{"formula": "C1 Hf1 N4 Zr4", "sg": "No. 160", "case": "-3% biaxial strain in the (0001) plane", "xc": "PBE", "length of lattice vector a [Å]": 3.164, "cell parameter along the c axis [Å]": 40.80, "mass per unit volume [g/cm^3]": 8.611, "nearest-neighbor distance averaged over all atoms [Å]": 2.257, "minimum first-shell distance around Hf [Å]": 2.231, "largest Hf–ligand distance in the first coordination shell [Å]": 2.235}
{"formula": "oldhamite (calcium sulfide)", "case": "at 0.5 GPa", "xc": "GW (G₀W₀@LDA)", "calculated energy band gap [eV]": 4.2, "experiment": "CaS (Fm-3m) at ambient pressure: band gap = 4.4 eV (indirect)"}
{"formula": "CsVMo2O8", "sg": "P-3m1", "case": "+3% shear strain between [11-20] and [0001]", "xc": "PBEsol", "total magnetic moment per atom [μB/atom]": 0.2}
{"formula": "C3 Si2", "sg": "No. 119", "case": "+2.4% uniaxial strain along [001], other dimensions held", "xc": "PBEsol", "calculated minimum direct band gap [eV]": 1.551}
{"formula": "NbTaCSi", "sg": "R3m", "xc": "LDA", "density of states within about 0.2 eV of the Fermi energy [states/eV per atom]": 0.666, "mean Fermi velocity ⟨vF⟩ [10⁵ m/s]": 4.912}
{"formula": "Cu2SSe", "sg": "P3m1", "case": "-2.25% biaxial strain in the (0001) plane, other dimensions held", "xc": "BLYP", "density of states within about 0.4 eV of the Fermi energy [states/eV per atom]": 0.374, "elastic strain energy [meV per atom]": 9.340, "mean biaxial stress (tension positive) [GPa]": -3.416}
{"formula": "Lu1 O8 Sc1 Ta2", "sg": "No. 8", "xc": "PBEsol", "mean Lu-site bond distance (CN = 7) [Å]": 2.315}
{"formula": "Al5 In1 P6", "sg": "No. 8", "case": "on the lattice of InGa5P6", "xc": "PBE", "calculated energy band gap [eV]": 1.5}
{"formula": "Br1 Cd1 Cs1 I2", "sg": "No. 47", "xc": "LDA", "remark": "without LO-TO splitting", "top zone-centre optical mode [cm^-1]": 170}
{"formula": "InTe (indium monotelluride)", "sg": "No. 225", "case": "at 1 GPa", "xc": "SevenNet-0 (machine-learned potential)", "V/N [A^3/atom]": 30, "experiment": "InTe (Fm-3m) at ambient pressure: volume = 29.22 Å³/atom (diffraction)"}
{"formula": "Fe1 Ni1 Te2", "sg": "No. 164", "case": "-3.6% biaxial strain in the (11-20) plane, other dimensions held", "xc": "PBEsol", "density of states within about 0.2 eV of the Fermi energy [states/eV per atom]": 0.832, "mean Fermi velocity ⟨vF⟩ [10⁵ m/s]": 3.388, "elastic strain energy [meV per atom]": 44.78, "mean biaxial stress (tension positive) [GPa]": -12.68}
{"formula": "Ba2 Nb1 O6 Ti1", "sg": "No. 123", "xc": "revPBE", "calculated energy band gap [eV]": 0.0}
{"formula": "SnSiTe", "sg": "P4/nmm", "case": "+0.8% biaxial strain in the (001) plane", "xc": "LAK", "density of states within about 0.2 eV of the Fermi energy [states/eV per atom]": 0.366}
{"formula": "Cl1 Te1 Zn1", "sg": "No. 11", "xc": "LDA", "lowest ω_opt(Γ) (< 0 if imaginary) [cm^-1]": -131.2}
{"formula": "ordered SnS1.25Se0.75", "sg": "No. 156", "xc": "PET-MAD-S 1.6+D3(BJ) (machine-learned potential)", "K0 [GPa]": 38}
{"formula": "Co2 Cu2 Ru1", "sg": "No. 139", "xc": "PBEsol", "formation enthalpy [eV atom⁻¹]": 0.2}